Computed values

Within DFT-HSE06, Al₂NbPtTa₄ in Pm (remark: doubtful) is found to have an electronic density of states near the Fermi level (within about 0.2 eV) of 0.393 states/eV per atom.
Within PET-OMat-S+D3(BJ) (machine-learned potential), palmierite-type Ba₃Nb₂O₈ in R3̄m ((0001) biaxial strain, ε = -0.5%) is found to have a strain energy per atom of 0.253 meV/atom and a ⟨σ∥⟩ (tension positive) of -0.463 GPa.
Within DFT-r2SCAN, BeCaO₂ in I4̄2d is found to have a compression modulus of 137 GPa.
Ga₄Ge₂La₂Rh in I4/mmm was studied in DFT-r2SCAN, where its mean atomic volume equals 21.2 Å^3/atom.
La₂O₆SnSr in R3̄ was studied in MACE-MPA-0 (machine-learned potential), where its mean atomic volume equals 16.3 Å^3/atom.
Within DFT-PBEsol, Cr4NiGaC2 in P-6m2 (+0.75% uniaxial strain along [11-20]) is found to have a mean atomic volume of 10.4 Å^3/atom.
Within LDA+SOC, CrCs₂H₆Li in P3̄m1 (ferromagnetic (0001) sheets with alternating magnetization) is found to have a magnetic moment per atom of 0.00 Bohr magnetons per atom.
Within WC, CuMgRuZn in Pmmm is found to have a mean atomic volume of 13.6 Å^3/atom.
ordered Zr₀.₅Ti₀.₅Se₂ in P2/m (uniaxially strained by -1% along [010]) was studied in HSE06+D3(BJ), where its strain energy per atom equals 0.893 meV/atom and its uniaxial normal stress (compression negative) equals -1.264 GPa.
C₇H₆N₂ in P2₁ was studied in rVV10, where its me* equals 2.85 m_e.
Within DFT-r2SCAN, AuCuI₆K₂ in I4/mmm is found to have a hole conductivity effective mass (directional harmonic mean) of 0.303 m_e.
When C6H12N2PdS4 (P-1) is measured, a = 6.482, b = 7.034, c = 7.68 Å (295 K, X-ray diffraction, on the paper's own axes). Within HSE06+D3, C₆H₁₂N₂PdS₄ in P1̄ ((100) biaxial strain, ε = -3%) is found to have an a-axis lattice constant of 6.655 Å, a lattice parameter b of 6.821 Å, a c lattice constant of 7.372 Å, a density ρ of 2.048 g/cm^3, an average nearest-neighbor distance ⟨dNN⟩ of 1.274 Å and a d_min(Pd–first shell) of 2.307 Å.
Within BEEF-vdW, NiTa₇ in I4/mmm (at the lattice parameters of V₇Ni) is found to have an electronic density of states near the Fermi level (within about 0.2 eV) of 0.588 states/eV per atom.
Within DFT-PBEsol, Mo6MnFeAl4C4 in Cm (+1.6% uniaxial strain along [010]) is found to have a magnetic moment per atom of 0.14 Bohr magnetons per atom.
Experiment gives InNb3 (Pm-3n) a volume of 18.64 Å³/atom (diffraction). InNb₃ in P4/mmm was studied in MACE-MPA-0 (machine-learned potential), where its mean atomic volume equals 19.1 Å^3/atom.
Ga₂Mn₂Y in P4/nmm was studied in DFT-PBEsol, where its formation energy from the elements equals -0.17 eV atom⁻¹.